Computed values

Calculations on the Zr(Nb) defect (15-fold site) in Nb6Zn7 (space group R-3m, #166) (1/24 substitution) with DFT (r2SCAN) yield an a of 5.056 angstrom, a unit cell dimension c of 27.34 angstrom, an average bond length at the dopant site (15 nearest neighbors) of 3.031 angstrom and a relative change in volume per atom of 0.523 %.

Calculations on a neutral Si vacancy (next to 3 Si and 1 Sn) in Sn6GeSi3 (space group R3m) (30-atom cell, from the pure elements) with vdW-DF2 (remark: doubtful: it includes the strain energy of another functional's geometry) yield a formation energy of 0.53 eV.

Calculations on Hf2TiRh2NiAl3 (space group Amm2, #38) with vdW-DF yield a DOS near E_F (about ±0.4 eV) of 0.520 states/eV per atom.

With SCAN, we obtain for a sheet of Li2PdI6 (space group P-31m, #162) (1L nanosheet) a CBM depth below vacuum of 5.32 eV.

Calculations on LaZrPd2 (space group P4/mmm, #123) with r2SCAN-L yield a DOS near E_F (about ±0.2 eV) of 0.936 states/eV per atom and an average electron speed at the Fermi level of 3.784 10⁵ m/s.

With DFT (r2SCAN), we obtain for Co5Ni4Ag3 (space group Cm, #8) (remark: doubtful: it relaxed to a cell whose proportions differ from the given one's by over 8%) a magnetic moment of 1.03 μB per atom.

With r2SCAN+SOC, we obtain for Ca substituting for Yb in YbRhIn5 (space group P4/mmm) (1 in 4) (remark: doubtful) a DOS near E_F (about ±0.4 eV) of 1.123 states/eV per atom.

Calculations on Nb5Sn (space group C2/m, #12) with DFT-PBEsol yield a DOS near E_F (about ±0.4 eV) of 0.852 states/eV per atom.

With DFT (r2SCAN), we obtain for the (10-10) face of Hf6PtSe2 (space group P-62m, #189) (19.2 Å thick film) a work function φ of 3.79 eV.

Calculations on the (100) face of VAu3 (space group P4/nmm, #129) (9.3 Å thick film) with DFT (r2SCAN) yield a surface energy of 1.19 J m-2.

Calculations on a neutral Pt vacancy (site 1 of 2) in Fe4Pt3Ni9 (space group Cmmm) (32-atom cell) with r2SCAN+rVV10 yield a DOS near E_F (about ±0.4 eV) of 0.575 states/eV per atom, a spin polarisation near the Fermi level of -53.99 %, a total magnetization of the cell of 41.45 μ_B and a largest local spin magnetic moment μ_spin of 3.364 μ_B.

With hybrid DFT (HSE06), we obtain for WRu3Ge4 (space group R3, #146) a calculated electronic band gap of 0.00 eV.

Calculations on the neutral V(In) defect (site 2 of 2) in In2Al5P4As3 (space group R3m, #160) (42-atom simulation cell) with MS1 (remark: doubtful) yield a total magnetization of the cell of 0.996 μ_B.

With optB88-vdW, we obtain for the neutral V(Ca) defect in Ba2CaSnTe4 (space group P2/m, #10) (pure-element reservoirs, 32-atom supercell) (remark: doubtful: it includes the strain energy of another functional's geometry) a formation energy of 5.60 eV.

Calculations on the neutral V(Ge) defect in Li2MgGeTe4 (space group I-4, #82) (pure-element reservoirs, 32-atom supercell) with r2SCAN+SOC (remark: doubtful: it includes the strain energy of another functional's geometry) yield a formation energy of 2.84 eV.

Calculations on a (100) film of CoZnSn (≈10-Å-thick layer with the outermost Co substituted by Cu, indices in the ordered crystal's lattice basis) with hybrid DFT (HSE06) (remark: doubtful: a missing or small moment may come from starting with too little spin, or none) yield a work function φ of 4.55 eV.

With HISS, we obtain for the (11-20) face of SrPtPoO6 (space group P312, #149) (10.8 Å thick film) a CBM depth below vacuum of 5.58 eV.

Calculations on the neutral Cu(i) defect in Cs2CaCd2S4 (space group C2/m, #12) (36-atom simulation cell) with hybrid DFT (HSE06) yield a calculated widest gap in the density of states around E_F of 2.244 eV and a calculated energy separation between the highest filled and lowest empty states of 0.000 eV.

Calculations on the neutral V(O) defect (site 3 of 3) in Ca3MgO4 (space group Pmmm, #47) (32-atom simulation cell) with DFT (r2SCAN) yield a mean radial shift ⟨Δr⟩ of the defect's first neighbours (negative if inward) of 0.057 angstrom and a maximum displacement of a host atom from its unrelaxed position of 0.078 angstrom.

With HISS, we obtain for MgZn5O6 (space group C2/m) a calculated smallest direct gap of 4.194 eV.

With hybrid DFT (HSE06), we obtain for the (110) face of WPd3Cu2 (space group P4/mmm, #123) (7.8 Å thick film) a work function φ of 4.61 eV.

With PET-OMat-S+D3(BJ) (machine-learned potential), we obtain for HfS2 (space group R-3m, #166) a V/N of 21.8 Å3/atom.

With hybrid DFT (HSE06), we obtain for the I(Br) defect in rocksalt AgBr (space group Fm-3m, #225) (1/16 substitution) a substitution energy of 0.27 eV.

With DFT-PBEsol, we obtain for MnPt4Co3Ni (space group Imm2, #44) a formation enthalpy of -0.09 eV/atom.

Calculations on the (010) face of Ti2N2S (space group Cmc2_1, #36) (11.8 Å thick film) with DFT-PBEsol yield a CBM depth below vacuum of 3.89 eV.

With DFT-PBEsol, we obtain for CoCuAl (space group P2_1/m, #11) a DOS near E_F (about ±0.2 eV) of 0.831 states/eV per atom, a spin polarisation near the Fermi level of -57.24 %, a polycrystalline shear modulus in the Voigt-Reuss-Hill approximation of 44.51 GPa, an aggregate Young's modulus Y (VRH) of 122.0 GPa, a largest local spin magnetic moment μ_spin of 1.318 μ_B and a Voigt-Reuss-Hill Poisson ratio ν_VRH of 0.370.

With hybrid DFT (HSE06), we obtain for the (001) face of Co4Ni5 (space group I4/mmm, #139) (6.9 Å thick film) (remark: doubtful: the run may have ended in a false, metastable or unconverged electronic or spin state) a work function φ of 4.31 eV.

As measured, LuVO4 (I41/amd) has a volume of 12.80 Å³/atom (298 K, diffraction). With hybrid DFT (HSE06), we obtain for scheelite-type LuVO4 a V/N of 11.5 Å3/atom.

With DFT-PBEsol, we obtain for the W(Ta) defect (next to 6 Al and 6 Ta) in Ta2Al (space group I4_1/amd, #141) (1/16 substitution) a DOS near E_F (about ±0.4 eV) of 0.593 states/eV per atom.

Calculations on the neutral H(i) defect in Ti2Si3 (space group Fmmm, #69) (30-atom supercell, Si-rich conditions) with DFT (LDA) (remark: doubtful: it includes the strain energy of another functional's geometry) yield a formation energy of 0.09 eV.

With hybrid DFT (HSE06), we obtain for the (10-10) face of Eu2PBr (space group R-3m, #166) (6.1 Å thick film) a largest local spin magnetic moment μ_spin of 6.931 μ_B.

Calculations on the (101) face of CoNi4Cu (space group P4/mmm, #123) (9.6 Å thick film) with DFT (r2SCAN) yield a DOS near E_F (about ±0.2 eV) of 1.038 states/eV per atom, a spin polarisation near the Fermi level of -71.19 % and a largest local spin magnetic moment μ_spin of 2.062 μ_B.